Simulation summary

At the r2SCAN level, tetragonal Sr<sub>2</sub>CuFeO<sub>3</sub>S (P4/nmm) shows a bulk modulus of 101 GPa.
According to r2SCAN, HfMnPt6 (P4/mmm) has a bulk modulus of 236 GPa.
At the r2SCAN+rVV10 level, orthorhombic ZrGeTe<sub>4</sub> (Cmc2<sub>1</sub>) shows a bulk modulus of 28 GPa.
According to r2SCAN, monoclinic La<sub>2</sub>Be<sub>2</sub>O<sub>5</sub> (C2/c) has a bulk modulus of 153 GPa.
At the r2SCAN+rVV10 level, rhombohedral MgGa<sub>2</sub>Te<sub>4</sub> (R-3m) shows a bulk modulus of 30 GPa.
According to r2SCAN, Cu2MgF8 (P21/c) has a bulk modulus of 42 GPa.
At the r2SCAN level, tetragonal CaMg<sub>8</sub>Ir<sub>4</sub> (I4/mmm) shows a bulk modulus of 93 GPa.
At the r2SCAN level, Mn2YC2 (Fddd) shows a bulk modulus of 135 GPa.
At the r2SCAN level, Ti4TaRh5 (P4/mmm) shows a bulk modulus of 212 GPa.
According to r2SCAN, monoclinic TlHP<sub>2</sub>O<sub>7</sub> (P2<sub>1</sub>/c) has a bulk modulus of 56 GPa.
According to r2SCAN, tetragonal La<sub>5</sub>Au<sub>2</sub>Zn (I4/mcm) has a bulk modulus of 40 GPa.
According to r2SCAN, trigonal Rb<sub>2</sub>GeF<sub>6</sub> has a bulk modulus of 30 GPa.
At the r2SCAN+U level, orthorhombic ZnFeAlO<sub>4</sub> (Imma) shows a bulk modulus of 196 GPa.
According to r2SCAN, monoclinic Mg<sub>2</sub>CuGa (P2<sub>1</sub>/m) has a bulk modulus of 64 GPa.
According to r2SCAN, Sc2CrZrS6 (R3) has a bulk modulus of 83 GPa.
According to r2SCAN, cubic Mn<sub>3</sub>Co<sub>20</sub>B<sub>6</sub> (Fm-3m) has a bulk modulus of 200 GPa.
At the r2SCAN level, monoclinic La<sub>2</sub>AlN<sub>3</sub> (C2/c) shows a bulk modulus of 134 GPa.
At the r2SCAN level, γ-BiB3O6 (P21/c) shows a bulk modulus of 145 GPa. Experimentally, BiB3O6 (C2) has a bulk modulus of 38 GPa (high-pressure powder XRD).
According to r2SCAN, orthorhombic Zr<sub>2</sub>Ti<sub>3</sub>In<sub>3</sub> (Immm) has a bulk modulus of 97 GPa.
At the r2SCAN level, Ba7Sr (Fm-3m) shows a bulk modulus of 8 GPa.
At the r2SCAN level, rhombohedral CrB<sub>2</sub> (R-3m) shows a bulk modulus of 278 GPa. In experiments on CrB2 (P6/mmm), the bulk modulus is 240.2 GPa (single crystal, 300 K, rectangular parallelepiped resonance).
According to r2SCAN, tetragonal La<sub>2</sub>YSi<sub>2</sub> (P4/mbm) has a bulk modulus of 67 GPa.
According to r2SCAN, monoclinic Ca<sub>2</sub>PdSn<sub>2</sub> (C2/m) has a bulk modulus of 57 GPa.
According to r2SCAN, triclinic FeSi<sub>4</sub>As<sub>4</sub> (P1) has a bulk modulus of 100 GPa.
According to r2SCAN, Al4SiC4 (P63mc) has a bulk modulus of 180 GPa. In the lab, Al4SiC4 (P63mc) shows a bulk modulus of 182 GPa (powder, 295 K, energy-dispersive synchrotron X-ray diffraction to 6 GPa).
At the r2SCAN level, rhombohedral Ca<sub>4</sub>RhAu<sub>3</sub> (R-3m) shows a bulk modulus of 59 GPa.
According to r2SCAN, monoclinic LaY<sub>3</sub>Co (C2/m) has a bulk modulus of 43 GPa.
According to r2SCAN, monoclinic BiCuO<sub>2</sub> (C2/m) has a bulk modulus of 53 GPa.
At the r2SCAN level, monoclinic Sc<sub>2</sub>Se<sub>2</sub>S (C2/m) shows a bulk modulus of 54 GPa.
According to r2SCAN, orthorhombic MnCu<sub>5</sub>Zn<sub>6</sub> (Immm) has a bulk modulus of 124 GPa.
According to r2SCAN, Ca2CuIn3 (Cm) has a bulk modulus of 50 GPa.
According to r2SCAN, orthorhombic Zr<sub>6</sub>InBi (Amm2) has a bulk modulus of 99 GPa.